Calculated properties

Compound & Symmetry & System & Method & Remark & Result & experimental value \\
\hline
LiBa$_4$Ga$_5$Se$_{12}$ & #114 & - & r2SCAN0 & - & calculated energy band gap 3.9 eV & - \\
Y$_5$Sn$_3$ & #193 & - & PET-OMat (a learned potential that was trained on PBE), at its own relaxed structure and not DFT's & - & ΔH$_f$ -0.8 eV per atom & formation enthalpy -582.4 kJ/mol (calorimetry) \\
zinc-blende CdTe & F-43m & on the r2SCAN+rVV10 structure & PBEsol & on the structure from r²SCAN+rVV10 & high-frequency dielectric constant 9.15 & electronic permittivity 7.2 (zincblende, 300 K) \\
β-brass (CuZn) & - & - & PBE & - & average volume per atom 13 Å^3/atom & volume 12.77 Å³/atom (diffraction) \\
K$_2$CuGa$_3$Se$_6$ & #15 & lattice parameters and atomic positions from r2SCAN+rVV10 & LC-ωPBE & - & calculated energy band gap 7.0 eV & - \\
pyrochlore yttrium dititanate & - & - & vdW-DF2 & - & average volume per atom 12 Å^3/atom & volume 11.70 Å³/atom (293 K, diffraction) \\
PtTe & #166 & - & AM05 & - & ΔH$_f$ -0.3 eV per atom & - \\
C15 TaCo2 & Fd-3m & - & AM05 & - & a-axis length 6.634 Å & a = 6.72 Å (β, C15 Cu2Mg type, high-temperature phase) \\
AgAuTe4 & P2/c & - & MS2 & - & a-axis length 8.856 Å; lattice parameter b 4.417 Å; cell length c 10.107 Å; β 124.20 degrees & b = 4.478 Å (X-ray structure refinement, on the paper's own axes) \\
NiWO4 & P2/c & - & vdW-DF2 & without LO-TO splitting & highest optical phonon frequency at Γ 800 1/cm & highest zone-centre phonon 890 cm⁻¹ (wolframite, monoclinic P2/c, powder, Raman spectroscopy) \\
Pb$_2$(VO)$_3$(SeO$_3$)$_5$ & #62 & - & LAK & - & ΔH$_f$ -1.6 eV per atom & - \\
Pb$_2$VO$_2$(SeO$_3$)$_2$Cl & #4 & - & PBE+U & - & ΔH$_f$ -1.6 eV per atom & - \\